Computed values

Formula & Symmetry & System & Functional & Remark & E_vac − E_F [eV] & measured \\
\hline
orthorhombic As1 Nb2 P1 & #44 & (010) slab, slab thickness = 6.9 Å & DFT (PBEsol) & - & 4.78 & - \\
monoclinic Cr1 P1 Se4 & #12 & two-dimensional structure, N = 2 layers & DFT-LDA & - & 5.40 & - \\
orthorhombic Co1 Ni2 Si6 & #71 & (100) slab, slab thickness = 5.7 Å & r2SCAN meta-GGA & - & 4.97 & - \\
TiCo2Mn & Fm-3m & (110) surface, 8.0 Å film & DFT-LDA & - & 4.76 & - \\
tetragonal Al2 Co1 Ru1 & #123 & (110) slab, slab thickness = 6.2 Å & PW91 & - & 4.65 & - \\
hexagonal Mo1 N2 W1 & #194 & (11-20) slab, slab thickness = 5.6 Å & DFT-LDA & - & 4.57 & - \\
MoC & - & (10-10) film, about 10 Å thick, with P for the outermost C & DFT (PBE) & - & 4.99 & - \\
orthorhombic Fe1 Se1 Te1 & #31 & (100) slab, slab thickness = 5.6 Å & DFT (PBE) & doubtful & 4.75 & - \\
TaW & Cmmm & (100) surface, 14.4 Å film & DFT (PBE) & - & 3.98 & - \\
tetragonal As1 Cu2 & #129 & (001) slab, slab thickness = 5.9 Å & PBEsol+D3(BJ) & - & 5.01 & - \\
Au5Ag & - & (110) film, about 8 Å thick ({210} on the underlying cubic axes) & DFT (PBEsol) & - & 4.93 & - \\
LaBi3 & Pm-3m & (111) surface, 5.8 Å film & DFT (PBE) & - & 3.79 & - \\
HfSSe & - & neutral Se vacancy (site 1 of 3) in a sheet, 27-atom cell & DFT-LDA & - & 5.19 & - \\
cubic diiridium phosphide & #225 & (111) slab, slab thickness = 9.7 Å & DFT-LDA & - & 5.29 & - \\
tetragonal Ge1 Si1 W1 & #107 & (110) slab, slab thickness = 6.9 Å & DFT (PBEsol) & - & 4.43 & - \\
tetragonal Co1 Mn2 Ni1 & #123 & (110) slab, slab thickness = 6.1 Å & DFT (PBEsol) & - & 4.74 & - \\
TaWMo & P3m1 & (11-20) surface, 6.8 Å film & DFT (PBE) & - & 4.70 & - \\
tetragonal Ce1 Cu2 Ge1 Si1 & #107 & (100) slab, slab thickness = 4.1 Å & DFT (PBEsol) & - & 3.98 & - \\
trigonal C2 Mo1 Si1 & #156 & (11-20) slab, slab thickness = 6.2 Å & r2SCAN meta-GGA & - & 4.60 & - \\
orthorhombic platinum monosilicide & - & (001) slab, slab thickness = 11.8 Å & DFT (PBEsol) & - & 4.77 & PtSi (Pnma): work function 5.4 eV (300 K) \\
LiCoAs & P4/nmm & (100) surface, 9.4 Å film & DFT (PBE) & - & 4.20 & - \\
monoclinic Ge1 Si1 Ti1 & #13 & (001) slab, slab thickness = 6.0 Å & r2SCAN meta-GGA & - & 4.74 & - \\
Ba-122 (Ba-122) & - & (100) slab, slab thickness = 11.7 Å & RPBE & doubtful & 3.65 & BaFe2As2 (122-type iron arsenide, I4/mmm): work function 1.8 eV ((001) face, photoemission spectroscopy) \\
nickel monosilicide & - & thin (100)-oriented layer, ~10 Å thick, outermost Si replaced by Ge & DFT (PBE) & - & 4.64 & - \\